DFT results

pseudo-hollandite TlCr5Se8 by revPBE → formation energy -0.5 eV per atom
disodium ditungstate (Na2W2O7) in Cmce by revPBE → calculated band gap 3.9 eV
strontium (Sr) in Fm-3m by RPBE → volume 58 Å³ per atom; vs expt.: volume 56.32 Å³/atom (diffraction)
perchlorate of potash (KClO4) in Pnma by PBE+D3 → calculated band gap 5.7 eV; vs expt.: band gap 6.0 eV (approximate value)
Pb2MnO4 in P-421c by MS2 → calculated least direct gap 1.94 eV
orthorhombic perovskite thulium orthoferrite by r2SCAN+rVV10 (remark: 4f moments left out) → spin moment of Fe 3.79 μB
magnesium monoxide (MgO) by r²SCAN (remark: of the electrons alone, at long wavelengths) → refractive index 1.73, birefringence 0.000; vs expt.: refractive index 1.735 (periclase, at 589 nm)
caesium thiocyanate (CsSCN) in Pnma by DFT-LDA → formation energy -0.5 eV per atom; vs expt.: formation enthalpy -50 kcal/mol, or -0.542 eV/atom (298 K, thiocyanate)
Na2Mg(CO3)2 in R-3 by GGA-PBEsol → isotropic shear modulus 37.2 GPa, isotropic Young's modulus 94.6 GPa, isotropic Poisson's ratio 0.272, elastic constant C11 174 GPa, elastic constant C12 46.8 GPa, elastic constant C13 29.4 GPa
tugarinovite (molybdenum(IV) oxide) by vdW-DF-cx → spin moment of Mo 0.00 μB
ulexite (NaCaB5O6(OH)6·5H2O) by r2SCAN+D4 → elastic constant C33 68.9 GPa, elastic constant C44 19.0 GPa, elastic constant C66 13.6 GPa
disodium telluride (Na2Te) in Fm-3m by GGA-PBEsol → formation energy -0.9 eV per atom; vs expt.: formation enthalpy -353 kJ/mol (cubic, 298 K)
perite PbBiO2Cl by GGA-PBEsol → lattice constant a 5.614 Å, lattice constant b 12.264 Å, lattice constant c 5.567 Å; vs expt.: a = 5.627, b = 12.425, c = 5.575 Å (diffraction, on the paper's own axes)
CuSO4·5H2O in P-1 by revTPSS → calculated least direct gap 1.09 eV
KF in Fm-3m by revPBE+D3 → highest phonon at Γ with LO-TO splitting 308 cm⁻¹, LO phonon at Γ 308 cm⁻¹; vs expt.: zone-centre LO phonon 326 cm⁻¹ (cubic)
cubic cobaltous oxide in Fm-3m, based on the r²SCAN + U crystal structure by G0W0@r2SCAN (remark: by VASP) → calculated band gap 2.2 eV